Calculated properties

1. ThCdNAs (R-3m, rhombohedral), neutral arsenic vacancy, 32-atom host supercell, chemical potentials taken from the elemental phases: r2SCAN (remark: doubtful) defect formation enthalpy ΔH_f 2.05 eV
2. Co2Pd3(10-11) (R-3m, rhombohedral), thickness t = 9.2 Å: N12 E_vac − E_F 4.46 eV
3. 2H-AgNiO2 (P63/mmc), neutral O vacancy, 32-atom cell: r2SCAN (remark: doubtful: the cells may differ in a second way, such as a distortion that only some of them made, so their differences needn't come from the stated change) mean density of states in a window of roughly ±0.4 eV centred on E_F 0.263 states/eV per atom, degree of spin polarisation around E_F 80.33 %, maximum local spin moment 1.525 Bohr magnetons
4. dilithium peroxide (LiO) (Pnma, orthorhombic), (010) surface plane, thickness t = 9.8 Å: HSE06 calculated VBM–CBM gap 4.29 eV; vs measured: bulk LiO (P63/mmc): optical gap = 3.0 eV (powder, 295 K, UV/Vis diffuse reflectance)
5. Sc2Au2Zn3, (100)-oriented film, approximately 9 Å thick, indexed in the ordered unit cell, with Cu on the outermost Au sites: PBEsol average nearest-neighbour interatomic distance 2.543 Å, thickness excluding van der Waals radii 6.473 Å, d_NN between a substituted site and the rest of the film 2.476 Å
6. AuCuSnBi (P3m1, trigonal): PET-MAD-S 1.6 (machine-learned potential) stiffness matrix element C44 25.55 GPa, Hill-averaged Poisson ratio 0.358, longitudinal wave speed c_L in a polycrystal 3.244 km s⁻¹, speed of sound (shear waves, polycrystal) 1.527 km s⁻¹, elastic Debye temperature θ_D 182.4 K
7. PdW31 (Fm-3m, cubic): PBEsol mean density of states in a window of roughly ±0.4 eV centred on E_F 0.531 states/eV per atom
8. YMn4Si2 (Cmmm), (110) surface, 14.7 Å film: HISS E_vac − E_F 4.83 eV
9. TlFeBr4 (Pnna), (001) surface, 15.2 Å film: HISS (remark: not the ground state) IP 8.15 eV
10. Zr3RuRh2(10-10) (P-3m1, trigonal), thickness t = 4.0 Å: rMS-RPBEl mean density of states in a window of roughly ±0.2 eV centred on E_F 0.841 states/eV per atom
11. La2Ni4GeP3 (Cmm2, orthorhombic), phosphorus-site selenium (site 3 of 3), 1/9 substitution: GAM mean density of states in a window of roughly ±0.4 eV centred on E_F 0.624 states/eV per atom
12. Ag3CuAl2 (P4mm, tetragonal): r2SCAN a-axis length 2.967 Å, cell parameter along the c axis 10.58 Å, density 7.866 g/cm³, average nearest-neighbour interatomic distance 2.668 Å, minimum interatomic distance 2.501 Å
13. Rh2Pd(0001) (P-3m1, trigonal), thickness t = 13.2 Å: HISS+SOC (remark: doubtful: it includes the strain energy of another functional's geometry) surface energy σ 2.45 J m⁻²
14. Ge2PtSe2Te2 (C2/m, monoclinic), nanosheet, 1-layer slab: r2SCAN+D3(BJ) calculated minimum direct band gap 1.240 eV
15. ordered Hf0.5Ti0.5Ag5 (I4/mmm, tetragonal): HISS calculated VBM–CBM gap 0.00 eV
16. RbTl2Tb3S6 (C2/m, monoclinic): PBEsol maximum local spin moment 5.857 Bohr magnetons
17. TiAlN2(11-20) (R-3m, rhombohedral), thickness t = 7.2 Å: PBEsol surface energy σ 3.05 J m⁻²
18. SrTiSn3(11-20) (P63/mmc, hexagonal), thickness t = 13.8 Å: HSE06 E_vac − E_F 4.19 eV
19. CaPbTe2 (P4/mmm, tetragonal): PBEsol stiffness matrix element C44 13.26 GPa, Hill-averaged Poisson ratio 0.267, longitudinal wave speed c_L in a polycrystal 3.417 km s⁻¹, speed of sound (shear waves, polycrystal) 1.927 km s⁻¹, elastic Debye temperature θ_D 199.9 K
20. Ag2Al(010) (P21/m, monoclinic), thickness t = 7.5 Å: r2SCAN surface energy σ 1.03 J m⁻²
21. NbRhAu (I4mm): HSE06 mean density of states in a window of roughly ±0.2 eV centred on E_F 0.479 states/eV per atom, Fermi-surface average of v_F 4.402 10⁵ m/s
22. Sr2MnO3Cl (P4/nmm): PBEsol mean density of states in a window of roughly ±0.4 eV centred on E_F 0.184 states/eV per atom, degree of spin polarisation around E_F 94.46 %, maximum local spin moment 3.249 Bohr magnetons
23. IrCo2AgAl4(11-20) (R-3m, rhombohedral), thickness t = 10.4 Å: PBEsol mean density of states in a window of roughly ±0.2 eV centred on E_F 0.571 states/eV per atom
24. Ba3MnSb2O6(10-10) (P-3m1, trigonal), thickness t = 10.0 Å: r2SCAN magnetic moment per atom 0.42 μB per atom